Zr2ScN3 (space group Immm)
functional: RPBE
ΔE_H (RPBE): 0.00 eV
ΔE_Cl (RPBE): -2.04 eV
RPBE adsorption energy of H relative to that of Cl: 2.05 eV

Al2CTe (space group Pna21)
functional: DFT (r2SCAN)
enthalpy of formation: -0.29 eV atom⁻¹

ThSm3As4 (space group Cmmm)
functional: r2SCAN+rVV10
elongation of the Wulff shape: 1.02
flatness of the Wulff construction: 1.002
percentage of total facet area from the dominant form in the equilibrium morphology: 67 %
mean specific surface energy of the Wulff polyhedron: 0.92 J m⁻²
E_f of a 5 nm nanoparticle: -1.571 eV atom⁻¹
Wulff shape sphericity Ψ: 0.81

perovskite ScLaO3
functional: r2SCAN+rVV10, averaged at 300 K
average effective mass of holes: 2.38 m_0

InLa3N (space group Cmcm), (130)-oriented surface
functional: DFT (r2SCAN)
electron work function: 2.68 eV

cristobalite-type GeO2 (space group P41212)
functional: DFT (r2SCAN)
high-frequency dielectric constant ε_∞ (r2SCAN): 2.78
experiment: GeO2 (P42/mnm): electronic permittivity = 4.1 (in the basal plane)

Ge13Sb13Te32 (space group P1)
functional: r2SCAN+rVV10
magnetic moment: 0.00 Bohr magnetons per atom

Nb2SrKO6 (space group P4/mmm), (101)-oriented surface
functional: r2SCAN+rVV10
surface energy σ: 1.56 J m⁻²